| crystal | symmetry | case | method | remark | result | experiment |
|---|---|---|---|---|---|---|
| yttrium orthoniobate | P2/c, no. 13 | - | GGA-PBEsol | - | lattice parameter a 5.090 Å; b lattice parameter 5.395 Å; cell length c 5.281 Å; volumetric mass density 5.662 g/cm³; nearest-neighbor distance averaged over all atoms 1.967 Å; β (conventional cell) 96.11 degrees | YNbO4 (β-fergusonite, C2/c): density 5.57 g/cm³ (calculated from cell) |
| ordered YTa0.5Nb0.5O4 | C2, no. 5 | N at the O position (site 2 of 4), 6.25% N-doped | GGA-PBEsol | - | calculated largest energy gap near the Fermi level 2.657 eV; calculated energy of the lowest unoccupied state relative to the highest occupied state 0.516 eV | - |
| β-hafnium nitride bromide | - | sheet, number of layers: 2 | r2SCAN+rVV10 | - | electron affinity (EA) 4.2 eV | - |
| trimagnesium diphosphide | Pn-3m, no. 224 | (111)-oriented surface, t_film = 13.9 Å | PBE+D3 | doubtful: it includes the strain energy of another functional's geometry | surface energy σ 0.6 J m-2 | - |
| W6Mo | C2/m, no. 12 | - | GGA-PBEsol | - | heat of formation 0.0 eV per atom | - |
| ordered NbMoSe2.5Te1.5 | Pm, no. 6 | neutral vacancy on the Se sublattice (site 5 of 5), vs. pure elements, 24 atoms/cell | PBE+D3(BJ) | - | E_form 2.9 eV | - |
| YNi2Ge2 | I4/mmm, no. 139 | - | r²SCAN | - | density of electronic states g(E) within roughly 0.2 eV on either side of the Fermi level 0.623 states/eV per atom | - |
| ordered MoS1.5Se0.5 | P3m1, no. 156 | neutral antisite S on the Mo sublattice (next to 6 S), periodic cell with 24 atoms | r2SCAN+D3(BJ)-ATM | doubtful: the moment doesn't fit the electron count, so bands are partly filled on this k-mesh | calculated largest energy gap near the Fermi level 0.303 eV; calculated energy of the lowest unoccupied state relative to the highest occupied state 0.000 eV | MoS1.5Se0.5 (alloy, P63/mmc): optical gap 1.79 eV (1 layer, photoluminescence) |
| YScAlN3 | P3m1, no. 156 | (11-20)-oriented surface, t_film = 9.5 Å | GGA-PBEsol | - | surface energy σ 2.1 J m-2 | - |
| Ca4Sb2Se | P-6m2, no. 187 | (11-20)-oriented surface, t_film = 12.4 Å | GGA-PBEsol | - | electron affinity (EA) 2.8 eV | - |
| α-KHF2 | I4/mcm | - | GGA-PBEsol | - | volumetric mass density 2.434 g/cm³; nearest-neighbor distance averaged over all atoms 1.545 Å; lattice parameter a 5.622 Å; cell length c 6.743 Å; mean K–neighbor distance (8 nearest neighbors) 2.738 Å | density 2.37 g/cm³, a = 5.668, c = 6.801 Å (X-ray diffraction) |
| As2Se3 | P21/c | - | PBEsol+D3 | - | calculated direct band gap 0.959 eV | As2Se3 (phase not stated): smallest direct gap 2.2 eV (single crystal, optical absorption and photoconduction) |
| ordered Ba0.5Sr0.5F2 | Pmn21, no. 31 | (100)-oriented surface, t_film = 8.0 Å | GGA-PBE | - | ionization potential (IP) 7.0 eV | - |
| Co2AlPb2 | P-3m1 | (10-10) surface, 10.4 Å film | PBE+rVV10L | - | E_vac − E_F 3.9 eV | - |
| nickel thiogallate | - | neutral vacancy on the S sublattice (4-fold site) in a sheet, periodic cell with 28 atoms | GGA-PBEsol | doubtful | E_vac − E_F 5.1 eV | - |
| wurtzite gallium(III) nitride | - | (10-10)-oriented surface, t_film = 8.4 Å | GGA-PBE | - | surface energy σ 1.5 J m-2 | - |
| Ti8C5 | R-3m, no. 166 | N at the C position (site 2 of 3), sublattice concentration 1/10 | r²SCAN | - | substitutional energy -2.1 eV | - |
| chalcopyrite MgSiAs2 | I-42d | - | r²SCAN | - | bulk modulus B 66 GPa | - |
| beta-LiPb | - | (110)-oriented surface, t_film = 12.4 Å | GGA-PBEsol | - | surface energy σ 0.5 J m-2 | - |
| ordered GaP0.4As0.4Sb0.2 | Imm2, no. 44 | (100)-oriented surface, t_film = 6.0 Å | GGA-PBEsol | - | surface energy σ 0.7 J m-2 | - |
| GeSi2 | P3m1, no. 156 | (11-20)-oriented surface, H-passivated thin film, t = 5.8 Å | SevenNet-l3i5 (machine-learned potential) | - | surface energy referenced to the bulk and molecular H2 0.229 J m-2 | - |
| RuOs3GeSn3 | P1, no. 1 | - | AM05 | - | heat of formation 0.2 eV per atom | - |
| Sn3Ge3Si2 | P3m1 | neutral Sn-on-Si antisite (next to 1 Ge and 3 Sn), 32-atom cell | GGA-PBE | - | average outward displacement of the defect's nearest neighbors 0.148 Å; largest host-atom relaxation distance 0.155 Å | - |
| PdNi | Pmmn, no. 59 | - | EAM (force field) | - | G_H 43.74 GPa; aggregate Young's modulus Y (VRH) 120.1 GPa; Hill-averaged Poisson ratio 0.373; v_L (polycrystal) 4.551 km/s; aggregate shear-wave velocity V_S 2.048 km/s; θ_D from elastic constants 291.4 K | - |
| half-Heusler MnNiAs | - | (110)-oriented surface, t_film = 4.0 Å | GGA-PBE | - | net magnetic moment μ 1.4 μB/atom | - |
| Ti3Pt2Pd3Si8 | Pm, no. 6 | neutral vacancy on the Si sublattice (next to 3 Pd, 2 Pt, 5 Si and 3 Ti), vs. pure elements, 32 atoms/cell | r²SCAN | doubtful: it includes the strain energy of another functional's geometry | E_form 0.3 eV | - |
| Bi2Te2Se | R-3m, no. 166 | Sb at the Se position, -1% biaxial strain in the (0001) plane (indexed on the ordered cell), 25% Sb doping | PBE+D3(BJ) | doubtful | cell length c 29.88 Å | - |
| ordered InGa0.5Al0.5O3 | P-6m2, no. 187 | neutral In self-interstitial, vs. pure elements, 30 atoms/cell | GGA-PBEsol | doubtful | E_form 6.1 eV | - |
| wurtzite AlN | P63mc | (10-10) surface, 16.3 Å film | r²SCAN | - | electron affinity (EA) 2.6 eV | AlN (wurtzite, P63mc): electron affinity 1.9 eV (298 K) |
| WMoSe3Te | - | sheet | GGA-PBE | - | lattice parameter a 3.373 Å; b lattice parameter 5.837 Å; nearest-neighbor distance averaged over all atoms 2.574 Å; separation of the outermost nuclei along the surface normal 3.557 Å; mean Te–neighbor distance (3 nearest neighbors) 2.720 Å | - |
| diamond cubic elemental silicon | - | (111)-oriented surface, H-passivated thin film, t = 15.7 Å | GGA-PBE | - | electron affinity (EA) 3.8 eV | - |
| rutile cobalt difluoride | - | Bi at the Co position, sublattice concentration 1/8 | GGA-PBEsol | - | lattice parameter a 4.771 Å; mean distance between the dopant and its 6 nearest neighbours 2.240 Å | - |